Computed values

PET-OMat-S (machine-learned potential) gives SrCaAg [I4mm] a second-order elastic constant C<sub>44</sub> of 12.76 GPa, a Hill-averaged Poisson ratio of 0.278, a longitudinal acoustic velocity (polycrystalline average) of 3.130 km/s, a transverse acoustic velocity v<sub>T</sub> in polycrystalline form of 1.736 km/s and a θ<sub>D</sub>^el of 176.9 K. PBEsol predicts that Mg<sub>3</sub>Bi<sub>2</sub> [R-3c] has a second-order elastic constant C<sub>44</sub> of 9.51 GPa, a Hill-averaged Poisson ratio of 0.332, a longitudinal acoustic velocity (polycrystalline average) of 3.055 km/s, a transverse acoustic velocity v<sub>T</sub> in polycrystalline form of 1.533 km/s and a θ<sub>D</sub>^el of 168.6 K. Measurements on Mg3Bi2 (P-3m1) find a longitudinal speed of sound of 3.12 km/s (polycrystal, resonant ultrasound spectroscopy), a transverse speed of sound of 1.522 km/s (polycrystal, resonant ultrasound spectroscopy) and a Debye temperature of 175 K (single crystal, calorimetric, T^3 term of low-temperature heat capacity). MACE-MPA-0 (machine-learned potential) gives RhPt3 [Fmmm] a second-order elastic constant C<sub>44</sub> of 94.74 GPa, a Hill-averaged Poisson ratio of 0.364, a longitudinal acoustic velocity (polycrystalline average) of 4.304 km/s, a transverse acoustic velocity v<sub>T</sub> in polycrystalline form of 1.992 km/s and a θ<sub>D</sub>^el of 269.2 K. PET-MAD-S 1.6 (machine-learned potential) predicts that HfTl<sub>2</sub>Ga [Fmmm] has a second-order elastic constant C<sub>44</sub> of 26.79 GPa, a Hill-averaged Poisson ratio of 0.304, a longitudinal acoustic velocity (polycrystalline average) of 3.087 km/s, a transverse acoustic velocity v<sub>T</sub> in polycrystalline form of 1.639 km/s and a θ<sub>D</sub>^el of 195.9 K. PET-MAD-S 1.6 (machine-learned potential) predicts that SrTaIr [P4/nmm] has a second-order elastic constant C<sub>44</sub> of 27.90 GPa, a Hill-averaged Poisson ratio of 0.264, a longitudinal acoustic velocity (polycrystalline average) of 3.142 km/s, a transverse acoustic velocity v<sub>T</sub> in polycrystalline form of 1.778 km/s and a θ<sub>D</sub>^el of 199.6 K. PET-OMAD-S (machine-learned potential) predicts that Y3IrPd2Al3 [P-62m] has a second-order elastic constant C<sub>44</sub> of 42.88 GPa, a Hill-averaged Poisson ratio of 0.372, a longitudinal acoustic velocity (polycrystalline average) of 4.373 km/s, a transverse acoustic velocity v<sub>T</sub> in polycrystalline form of 1.971 km/s and a θ<sub>D</sub>^el of 247.2 K. SevenNet-l3i5 (machine-learned potential) gives NbNi<sub>3</sub> [P6<sub>3</sub>/mmc] a second-order elastic constant C<sub>44</sub> of 38.40 GPa, a frequency of the highest optical mode at Γ in the computed cell of 249.1 cm⁻¹, a Hill-averaged Poisson ratio of 0.408, a longitudinal acoustic velocity (polycrystalline average) of 5.351 km/s, a transverse acoustic velocity v<sub>T</sub> in polycrystalline form of 2.113 km/s and a θ<sub>D</sub>^el of 308.3 K. MACE-MPA-0 (machine-learned potential) gives LaAuCu<sub>2</sub> [R3m] a second-order elastic constant C<sub>44</sub> of 23.32 GPa, a Hill-averaged Poisson ratio of 0.360, a longitudinal acoustic velocity (polycrystalline average) of 3.465 km/s, a transverse acoustic velocity v<sub>T</sub> in polycrystalline form of 1.620 km/s and a θ<sub>D</sub>^el of 197.8 K. PET-OMAD-S (machine-learned potential) predicts that CaMgAgAu<sub>4</sub> [I-4m2] has a second-order elastic constant C<sub>44</sub> of 19.79 GPa, a frequency of the highest optical mode at Γ in the computed cell of 294.4 cm⁻¹, an alloy formation enthalpy from the I-4m2 parent compounds CaMgAg<sub>5</sub> and CaMgAu<sub>5</sub> of -34.26 meV per atom, a Hill-averaged Poisson ratio of 0.361, a longitudinal acoustic velocity (polycrystalline average) of 3.331 km/s and a transverse acoustic velocity v<sub>T</sub> in polycrystalline form of 1.552 km/s. PET-OMat-S (machine-learned potential) predicts that chalcopyrite AgAlSe2 [I-42d] has a second-order elastic constant C<sub>44</sub> of 22.34 GPa, a Hill-averaged Poisson ratio of 0.360, a longitudinal acoustic velocity (polycrystalline average) of 3.923 km/s, a transverse acoustic velocity v<sub>T</sub> in polycrystalline form of 1.835 km/s and a θ<sub>D</sub>^el of 209.6 K. EAM (force field) gives Fe<sub>2</sub>PtNi [R-3m] a second-order elastic constant C<sub>44</sub> of 39.51 GPa, a Hill-averaged Poisson ratio of 0.377, a longitudinal acoustic velocity (polycrystalline average) of 4.125 km/s, a transverse acoustic velocity v<sub>T</sub> in polycrystalline form of 1.835 km/s and a θ<sub>D</sub>^el of 269.5 K. MACE-MPA-0 (machine-learned potential) gives PdAg<sub>4</sub>Zn<sub>5</sub> [P4/mmm] a second-order elastic constant C<sub>44</sub> of 50.11 GPa and a Hill-averaged Poisson ratio of 0.393. MACE-MPA-0 (machine-learned potential) gives MgSc<sub>5</sub>Ni<sub>4</sub> [P4/mmm] a second-order elastic constant C<sub>44</sub> of 39.69 GPa, a Hill-averaged Poisson ratio of 0.294, a longitudinal acoustic velocity (polycrystalline average) of 5.324 km/s, a transverse acoustic velocity v<sub>T</sub> in polycrystalline form of 2.873 km/s and a θ<sub>D</sub>^el of 367.9 K. PET-OMAD-S+D3(BJ) (machine-learned potential) predicts that Al<sub>2</sub>BP<sub>2</sub>As [I-4m2] has a second-order elastic constant C<sub>44</sub> of 56.03 GPa, a Hill-averaged Poisson ratio of 0.295, an empirical-model Hv of 7.178 GPa, a longitudinal acoustic velocity (polycrystalline average) of 7.152 km/s, a transverse acoustic velocity v<sub>T</sub> in polycrystalline form of 3.855 km/s and a θ<sub>D</sub>^el of 494.0 K. SevenNet-l3i5 (machine-learned potential) gives K2MgSnTe4 [I-42m] a second-order elastic constant C<sub>44</sub> of 4.70 GPa, a Hill-averaged Poisson ratio of 0.322, a longitudinal acoustic velocity (polycrystalline average) of 2.488 km/s, a transverse acoustic velocity v<sub>T</sub> in polycrystalline form of 1.275 km/s and a θ<sub>D</sub>^el of 129.3 K. PET-OMAD-S (machine-learned potential) predicts that Ru<sub>5</sub>Pt [P-6m2] has a second-order elastic constant C<sub>44</sub> of 124.5 GPa, a Hill-averaged Poisson ratio of 0.284, a longitudinal acoustic velocity (polycrystalline average) of 6.015 km/s, a transverse acoustic velocity v<sub>T</sub> in polycrystalline form of 3.306 km/s and a θ<sub>D</sub>^el of 459.8 K.